DFT results

- AlAs2GaIn3P3 (space group Pm, #6): LDA (remark: doubtful: the gap is so narrow that the bands may be inverted) harmonic average of the effective mass of holes over crystal directions 0.122 m0
- rutile GeO2 (space group P42/mnm), (001) surface, 7.2 Å film: PBEsol surface formation energy 2.3 J m-2
- wolframite-type manganese(II) molybdate, substitutional Cr on the Mo site (Cr_Mo), 1 in 4: RPBE+U total spin magnetic moment of the cell 2 μB, largest local spin magnetic moment μ_spin 3.663 μB
- LiGaAsI (space group R3m), (11-20) surface, 12.4 Å film: PBE average nearest-neighbor distance 2.565 Å, film thickness measured between the outermost atomic centers 11.22 Å, shortest nearest-neighbor distance 2.378 Å
- Mo2S6W (space group Cm, #8), two-dimensional crystal, 2 layers: PBE+D3(BJ) (remark: doubtful) ionization energy 5.4 eV
- MoN2Nb (space group P-6m2, #187), (11-20) surface plane, 8.7 Å film: PBE N(E) within ~0.2 eV of EF 0.412 states/eV per atom
- PdTh (space group Pnma, #62): PBEsol mean atomic volume 24 A^3/atom [lab value: volume = 24.25 Å³/atom (diffraction)]
- WMoSi4 (space group Cmmm): PBE G_VRH 183.9 GPa, polycrystalline Young's modulus (Hill) 427.0 GPa
- BiSb3Te6 (space group Cm), neutral Te vacancy (site 4 of 6), 30-atom cell, from the pure elements: MACE-MPA-0 (machine-learned potential) (remark: doubtful: it includes the strain energy of another functional's geometry) formation enthalpy 0.6 eV
- stannic sulfide, two-dimensional crystal: AM05 ionization energy 6.7 eV
- Cu4RbS3 (space group P4/mmm, #123), neutral Cu self-interstitial (Cu_i), 32-atom cell: PBE (remark: doubtful) N(E) within ~0.4 eV of EF 0.367 states/eV per atom
- BiKTl2 (space group Fm-3m, #225), (110) surface plane, 5.8 Å film: PET-MAD-S 1.6 (machine-learned potential) surface formation energy 0.2 J m-2
- columbium carbide (space group F-43m, #216): LDA N(E) within ~0.2 eV of EF 0.507 states/eV per atom, avg. Fermi velocity vF 5.301 10⁵ m/s
- LaC2 (space group Fmmm): PBEsol N(E) within ~0.4 eV of EF 0.337 states/eV per atom, G_VRH 36.15 GPa, polycrystalline Young's modulus (Hill) 96.98 GPa, isotropic Poisson ratio (VRH) 0.341, longitudinal sound speed in the polycrystalline material 5.237 km/s, polycrystalline transverse sound velocity 2.570 km/s
- Mo2SSe3 (space group P3m1, #156), substitutional As on the Se site (As_Se) (site 2 of 3), 1 in 12: MACE-MPA-0 (machine-learned potential) (remark: doubtful: it includes the strain energy of another functional's geometry) energy of substitution 1.5 eV
- galena (lead monosulfide), (110) surface plane, 10.4 Å film: PBE (remark: doubtful: it includes the strain energy of another functional's geometry) surface formation energy 0.5 J m-2
- Al5GaN6 (space group Cm, #8), substitutional C on the N site (C_N) (site 2 of 6), 1 in 18: mBJ calculated largest Eg near the Fermi energy 2.535 eV, calculated energy gap between occupied and unoccupied states 1.769 eV
- HfZr2N3 (space group Immm), (001) surface, 14.4 Å film: optB86b-vdW WF 3.2 eV
- Gd4LuSc3O12 (space group P-1): PBE ρ_calc 7.175 g cm⁻³, average nearest-neighbor distance 2.147 Å, cell length a 5.545 Å, unit-cell edge length b 5.814 Å, c 8.119 Å, average bond length from Sc to its 6 closest atoms 2.128 Å
- Ba4Sc2TaNbO12 (space group I4/mmm): LDA mean atomic volume 13 A^3/atom
- FeB4 (space group Pnnm), (010) surface, 10.5 Å film: WC (remark: doubtful: it includes the strain energy of another functional's geometry) surface formation energy 3.8 J m-2
- chromic fluoride (space group R-3c, #167), neutral F vacancy (V_F), 32-atom cell, F-rich: r2SCAN formation enthalpy 5.2 eV
- trigonal K3NaO8Se2, substitutional Te on the Se site (Te_Se), 1 in 6: r2SCAN (remark: doubtful) energy of substitution 0.3 eV
- GeI2LaY (space group R3m, #160), two-dimensional crystal, 1 layer: LDA (remark: doubtful) electron affinity χ 4.7 eV